{"formula": "MgCd2Zn3S6", "sg": "P31m, #157", "case": "(10-10)-oriented surface, 17.6 Å film", "xc": "AM05", "calculated Eg^dir [eV]": 2.284}
{"formula": "ScBr3", "sg": "R-3", "case": "sheet, 3 layers", "lab value": "bulk ScBr3 (R-3): optical gap = 3.5 eV (p to d band edge, approximate, optical absorption)", "xc": "HSE06+D3", "remark": "doubtful: the cell may not be fully relaxed", "calculated Eg^dir [eV]": 4.519}
{"formula": "Ca2ZrO4", "sg": "Pbam", "xc": "WC", "calculated Eg^dir [eV]": 3.800}
{"formula": "CdSnSb2", "case": "(110)-cut slab, about 14 Å thick", "xc": "HSEsol", "calculated Eg^dir [eV]": 0.934}
{"formula": "antifluorite Rb2O", "case": "(110)-oriented surface, 4.7 Å film", "xc": "HISS", "calculated Eg^dir [eV]": 1.961}
{"formula": "LiYS2", "sg": "I4_1/amd, #141", "case": "(100)-oriented surface, 10.8 Å film", "xc": "HISS", "calculated Eg^dir [eV]": 3.548}
{"formula": "MgTe", "sg": "Pmmn, #59", "case": "(010)-oriented surface, 14.0 Å film", "lab value": "bulk MgTe (F-43m): band gap = 3.6 eV", "xc": "hybrid DFT (HSE06)", "calculated Eg^dir [eV]": 3.217}
{"formula": "MgBeZnTe3", "sg": "P3m1, #156", "case": "(11-20)-oriented surface, 10.6 Å film", "xc": "HISS+SOC", "calculated Eg^dir [eV]": 3.090}
{"formula": "CdHgZnS3", "sg": "P21", "case": "(100) surface, 6.0 Å film", "xc": "hybrid DFT (HSE06)", "calculated Eg^dir [eV]": 2.791}
{"formula": "CuInS2", "sg": "Pna21", "case": "(010) surface, 3.9 Å film", "lab value": "bulk CuInS2 (chalcopyrite, I-42d): band gap = 1.55 eV (single crystal, optical absorption)", "xc": "hybrid DFT (HSE06)", "calculated Eg^dir [eV]": 2.289}
{"formula": "Al2NP", "sg": "R3m", "xc": "LAK", "calculated Eg^dir [eV]": 0.338}
{"formula": "PtGeS", "sg": "Pca2_1, #29", "xc": "hybrid DFT (HSE06)", "calculated Eg^dir [eV]": 1.941}
{"formula": "SrLaAuSTe2", "sg": "Cmcm", "case": "(010) surface, 7.2 Å film", "xc": "HISS+SOC", "calculated Eg^dir [eV]": 1.750}
{"formula": "HgZn4S3Te2", "sg": "Cm", "xc": "hybrid DFT (HSE06)", "calculated Eg^dir [eV]": 1.563}
{"formula": "ordered PtS0.5SeTe0.5", "sg": "P2_1, #4", "case": "ultrathin sheet, 4 layers", "xc": "rev-vdW-DF2", "calculated Eg^dir [eV]": 0.307}
{"formula": "CsZnI3", "sg": "C2/m", "xc": "HSEsol", "calculated Eg^dir [eV]": 4.141}
{"formula": "Pb4SnSSe4", "sg": "I4/m", "case": "(100) surface, 19.1 Å film", "xc": "revTPSS", "calculated Eg^dir [eV]": 0.792}
{"formula": "SbAt3", "sg": "R-3", "xc": "HSE06+D3(BJ)", "calculated Eg^dir [eV]": 1.940, "hole effective mass mh* harmonically averaged over directions [mₑ]": 0.725}
{"formula": "ordered Sn0.2Ge0.8Se0.4Te0.6", "sg": "R3m, #160", "case": "(11-20)-oriented surface, 8.3 Å film", "xc": "HSE12", "calculated Eg^dir [eV]": 1.353}
{"formula": "RbLi2F3", "sg": "I4/mmm, #139", "case": "(100)-oriented surface, 5.8 Å film", "xc": "HISS", "calculated Eg^dir [eV]": 8.405}
{"formula": "RbZnInAs2", "sg": "C2/m, #12", "xc": "hybrid DFT (HSE06)", "calculated Eg^dir [eV]": 1.034}
{"formula": "MgAl2GeN4", "sg": "I-42m, #121", "xc": "hybrid DFT (HSE06)", "calculated Eg^dir [eV]": 4.712}
{"formula": "CuGaTe2", "sg": "P3m1, #156", "case": "(11-20)-oriented surface, 4.2 Å film", "lab value": "bulk CuGaTe2 (chalcopyrite, I-42d): band gap = 1.23 eV", "xc": "DFT (r2SCAN)", "calculated Eg^dir [eV]": 1.887}
{"formula": "4H-CdBr2", "case": "ultrathin sheet, 1 layer", "lab value": "bulk CdBr2 (R-3m): band gap = 4.5 eV", "xc": "GW (G0W0 from r2SCAN)", "calculated Eg^dir [eV]": 6.045}